DFT results

trigonal Al1 As3 Ga1 In1 in P3m1, (11-20) surface, 10.4 Å thick
functional: DFT-LDA
remark: doubtful: it includes the strain energy of another functional's geometry
surface energy σ: 0.72 J/m2

orthorhombic ordered Pb₂Hf₀.₅Zr₀.₅SnO₆ in Amm2
functional: GGA-PBE
electron band mass: 0.44 m_e

orthorhombic NiGe in Pnma, (010) surface, 5.2 Å film
functional: r2SCAN meta-GGA
avg. NN distance rNN: 2.304 angstrom
film thickness measured between the outermost atomic centers: 3.325 angstrom
minimum nearest-neighbour distance: 2.300 angstrom

rhombohedral gallium monosulfide in R-3m
functional: PBE0@PBE
computed widest DOS gap near the Fermi level EF: 2.987 eV
computed ε(lowest unoccupied) − ε(highest occupied): 2.987 eV
expt.: GaS (3-layer polytype, R-3m): band gap = 2.55 eV (film, room-temperature photoluminescence)

monoclinic Al1 Hf2 N6 Ti1 Zr2 in C2
functional: SevenNet-0 (machine-learned potential)
formation energy per atom: -1.58 eV atom⁻¹

Ga4Lu3InO12 in R3
functional: r2SCAN meta-GGA
remark: doubtful
harmonic mean of the directional hole effective masses: 3.107 m_e

Fe1 Ni1, (110) surface slab, slab thickness ca. 9 Å, Miller indices {100} referred to the underlying cubic lattice
functional: GGA-PBE
magnetic moment: 1.74 μ_B/atom

monoclinic Ag2 Co1 Cu1 in C2/m, (010) surface, 5.4 Å thick
functional: PW91
work function: 4.06 eV

tetragonal Cd1 F1 Sb1 Sr1 in P4/nmm
functional: RPBE
B0: 39 GPa

monoclinic ordered Cd₀.₈Zn₀.₂Se₀.₆S₀.₄ in Cm
functional: GGA-PBEsol
electron band mass: 0.08 m_e

monoclinic Ge1 N4 Si2 in P2₁/m, (010) surface, 4.4 Å thick
functional: HSE06@PBE
computed minimum direct energy gap: 1.964 eV

rhombohedral GeSe in R3m
functional: HSE06@PBE
computed minimum direct energy gap: 0.580 eV
expt.: GeSe (orthorhombic layered, Pnma): smallest direct gap = 1.21 eV (300 K, photoreflectance)

trigonal As1 Ga2 N1 in P3m1, (11-20) surface, 7.1 Å thick
functional: GGA-PBEsol
surface energy σ: 0.13 J/m2

orthorhombic ordered Mg₀.₅Zn₀.₅F₂ in Cmmm, neutral H interstitial defect, 24-atom supercell at -2% (001) epitaxial strain ({001} in tetragonal indexing), pure-element chemical potentials
functional: GGA-PBE
E_f: 3.00 eV

bcc elemental iron
functional: GGA-PBE
magnetic moment: 2.15 μ_B/atom
expt.: saturation moment per atom = 2.218 μB

orthorhombic Ir1 Si2 Ti1 in Pmc2₁, (010) surface, 9.3 Å thick
functional: LDA+SOC
density of states within about 0.2 eV of the Fermi energy: 0.705 states/eV per atom